Calculations on Ti₂MnCu (P4/mmm, tetragonal) with r2SCAN yield a calculated electronic band gap of 0.00 eV. With optB86b-vdW, we obtain for BiInSe₃ (R3m, rhombohedral) a calculated electronic band gap of 0.65 eV. In experiments on BiInSe3 (alloy, R-3m), the band gap is 0.85 eV (film, optical).